MACE-MPA-0 (machine-learned potential) gives tetragonal ordered Co5Mo0.5W0.5Si4 in I4/mmm a compression modulus of 257 GPa.
DFT (PBEsol) predicts that YRhSb in F-43m has a compression modulus of 110 GPa.
hybrid DFT (HSE06) gives trigonal CrMgRbCsH6 in P3m1 a compression modulus of 20 GPa.
r2SCAN+D3(BJ) gives triclinic ordered BiI2.5Br0.5 in P1 a compression modulus of 11 GPa.
DFT (r2SCAN) predicts that orthorhombic CoLaSr in Cmcm has a compression modulus of 12 GPa.
PET-MAD-S 1.6 (machine-learned potential) predicts that YIn2GaAl3N7 in Cm has a compression modulus of 164 GPa.
SevenNet-0+D3(BJ) (machine-learned potential) predicts that monoclinic Hf2ZrSeS5 in Cm has a compression modulus of 43 GPa.
PET-MAD-S 1.6+D3(BJ) (machine-learned potential) predicts that orthorhombic AtBr2Cl in Cmc21 has a compression modulus of 13 GPa.
Measurements on AlTi3C (Pm-3m) find a bulk modulus of 140.4 GPa (powder). DFT (PBEsol) gives perovskite AlTi3C a compression modulus of 164 GPa.
SevenNet-l3i5 (machine-learned potential) gives orthorhombic Ga2InBP4 in Amm2 a compression modulus of 68 GPa.
DFT (PBEsol) predicts that cubic TcCaF6 in Fm-3m has a compression modulus of 62 GPa.
DFT (PBEsol) predicts that orthorhombic Bi2GaZr5Hf in Amm2 has a compression modulus of 113 GPa.
MACE-MPA-0 (machine-learned potential) predicts that tetragonal Sn3In5Cu4 in I-42m has a compression modulus of 57 GPa.
DFT (PBEsol) predicts that monoclinic Cd2BeMgTe4 in Cm has a compression modulus of 43 GPa.
MACE-MPA-0 (machine-learned potential) gives hexagonal Pd6SiSb2 in P-62m a compression modulus of 133 GPa.
hybrid DFT (HSE06) gives triclinic ordered YSe1.5S0.5 in P1 a compression modulus of 66 GPa.
DFT (r2SCAN) predicts that tetragonal Ra2TeH2 in I4/mmm has a compression modulus of 30 GPa.
DFT (r2SCAN) gives orthorhombic Al5Cr2V2 in Immm (remark: doubtful: the cell is unstable against strain in DFT) a compression modulus of 99 GPa.
PET-OMAD-S (machine-learned potential) gives Mg3Sc3CuGe2 in P-62m a compression modulus of 73 GPa.
PET-OMAD-S (machine-learned potential) gives tetragonal Zn4CaSi3 in P4/mmm a compression modulus of 77 GPa.
PET-OMat-S (machine-learned potential) predicts that rhombohedral Ga2ZnRuSc4 in R-3m has a compression modulus of 93 GPa.
MACE-MPA-0 (machine-learned potential) predicts that orthorhombic Mo3TaCN in Imm2 has a compression modulus of 231 GPa.
PET-OMat-S (machine-learned potential) gives rhombohedral ordered Ta1.5Nb1.5Mo in R-3m a compression modulus of 197 GPa.
SevenNet-0 (machine-learned potential) predicts that orthorhombic Ag3CuSc4O8 in Imm2 has a compression modulus of 126 GPa.